Calculated properties

NaLiClBr (R3m, rhombohedral), -0.75% uniaxial strain along [0001] by HSE06@PBE -> calculated direct gap Eg,dir 5.628 eV
In2PAs (P-4m2, tetragonal), at 2 GPa by GFN1-xTB (tight binding) (remark: without LO-TO splitting) -> top zone-centre optical mode 345 cm^-1
ScAg2 (I4/mmm) by PBE (remark: without LO-TO splitting) -> top zone-centre optical mode 203 cm^-1
A15-type V3Ge by PBE -> E_form -0.34 eV/atom; vs experiment: formation enthalpy = -141.2 kJ/mol (cubic, 298 K)
EuPbTe2 (R-3m, rhombohedral), +0.8% uniaxial strain along [0001] by PBE -> volume 35.7 Å³ per atom
γ-MoC, on the lattice of MoN by PBEsol -> average distance from each atom to its closest neighbor 2.165 Å, C-site bond length averaged over the 6 nearest neighbours 2.165 Å
HfZr3O8 (C222, orthorhombic) by PET-OMat-S (machine-learned potential) (remark: without LO-TO splitting) -> top zone-centre optical mode 772 cm^-1
Cs3RbPt2Cl12 (P-4m2), +2.25% shear strain between [001] and [100] by PBE -> average distance from each atom to its closest neighbor 2.648 Å, distance from platinum to the closest atom in its first coordination shell 2.350 Å, distance from platinum to the furthest atom in its first coordination sphere 2.355 Å
cubic BP by PBE0 -> calculated electronic band gap 2.81 eV; vs experiment: band gap = 2.0 eV (300 K)
In3BP4 (P-43m) by PBEsol (remark: doubtful) -> relative permittivity εr (electronic contribution, averaged over directions) 13.29, n_avg (long-wavelength limit, mean over directions) 3.645
MnNi (Amm2, orthorhombic) by LDA -> volume 10.0 Å³ per atom; vs experiment: MnNi (P4/mmm): volume = 11.89 Å³/atom (diffraction)
CrZn3As2Cl2 (Cmm2, orthorhombic), +2.25% shear strain between [010] and [001] by PBEsol -> average distance from each atom to its closest neighbor 2.427 Å, distance from chromium to the closest atom in its first coordination shell 2.439 Å, distance from chromium to the furthest atom in its first coordination sphere 2.821 Å